First-principles data

## Sn2CdSe3 [I4/mmm]
hybrid DFT (HSE06) results
DOS near EF (about ±0.2 eV): 0.044 states/eV per atom

## Co2CrV5Mo4 [C2/m]
PET-OMat-S (machine-learned potential) results
remark: without LO-TO splitting
highest phonon wavenumber at q = 0 (without LO–TO splitting): 404 cm⁻¹

## Al8Pt2Rh3Ir3 [Fmm2], Fmm2 configuration, 71% heteroatomic pairs
LDA+SOC results
remark: doubtful: it includes the strain energy of another functional's geometry
energy relative to the Fmm2 ordering with 57% unlike pairs: -4.384 meV per atom

## Al4InSb4As [I-4]
RS-DDH results
computed bandgap: 1.6 eV

## Cd2Sn2S3Te [P4mm], at the lattice parameters of Pb2Cd2S3Te
HLE17 results
DOS near EF (about ±0.2 eV): 0.023 states/eV per atom

## 15R-ZnS [R3m], +1.5% uniaxial strain along [0001]
vdW-DF3-opt2 results
computed direct band gap: 1.827 eV
experiment: unstrained ZnS (F-43m): band gap 3.7 eV (295 K, optical transmission)

## Ti2NiCo6Si2 [P3m1]
mBEEF results
remark: doubtful: it includes the strain energy of another functional's geometry
heat of formation: -0.3 eV atom⁻¹

## ZnNiFe2N [P4/mmm]
hybrid DFT (HSE06) results
DOS near EF (about ±0.2 eV): 0.244 states/eV per atom
DOS spin polarization near EF: -69.19 %
max. atomic spin moment ms: 2.793 μ_B

## MoWNbTa [P-43m]
DFT (PBEsol) results
longitudinal acoustic velocity (polycrystalline average): 5.096 km s⁻¹
polycrystalline transverse sound velocity: 2.501 km s⁻¹
θD^el: 329.1 K

## SrNiSeO6 [P312]
DFT (r2SCAN) results
θD^el: 509.1 K

## Sn5GeN8 [R-3m]
PBE0 results
computed bandgap: 2.2 eV

## Ga4CdSb4S [R3m], uniaxially strained by +1.6% along [11-20]
DFT (PBEsol) results
mean atomic volume: 28 Å^3/atom

## C12H8AuN5O3 [C2]
SevenNet-l3i5+D3(BJ) (machine-learned potential) results
heat of formation: 0.0 eV atom⁻¹

## In3Ga4N7 [R3m]
hybrid DFT (HSE06) results
computed direct band gap: 1.294 eV
Voigt–Reuss–Hill shear modulus: 80.19 GPa
Hill Young's modulus EH: 207.5 GPa
elastic stiffness coefficient c11: 291.9 GPa
elastic stiffness coefficient c12: 106.8 GPa
elastic stiffness coefficient c13: 90.26 GPa

## orthorhombic tritantalum pentanitride, -0.5% isotropic strain within the (100) plane
DFT (r2SCAN) results
computed bandgap: 1.5 eV

## In5TlCu2P4S4 [I-42m]
MACE-MPA-0 (machine-learned potential) results
mean atomic volume: 24 Å^3/atom

## Ni3Pt5Co2 [C2/m], +1.6% isotropic strain within the (001) plane
r²SCAN-L results
net magnetic moment μ: 0.8 μB per atom

## ZnMnF4 [P-1]
PET-OMat-S (machine-learned potential) results
remark: not the ground state
B0: 82 GPa

## lithium cyanide [Pnma], sheared by +2.4% between the [001] and [010] axes
DFT (PBEsol) results
computed direct band gap: 5.502 eV

## LaB4C4 [P-6m2], +1.2% isotropic strain within the (0001) plane
MS2 results
computed bandgap: 0.0 eV

## PtSbS [P2_13], pressure: 6 GPa
MS-PBEl results
remark: doubtful
n at 589 nm: 3.498
imaginary refractive index (589 nm): 1.484
n at 193 nm: 1.844

## Pb3Si2C3 [Fmm2]
DFT (PBEsol) results
mean atomic volume: 19 Å^3/atom

## GaAl3O4 [C2], +1% isotropic strain within the (001) plane
PET-OMat-S (machine-learned potential) results
mean atomic volume: 13 Å^3/atom

## TbOF [Cmme]
DFT (PBEsol) results
mean atomic volume: 12 Å^3/atom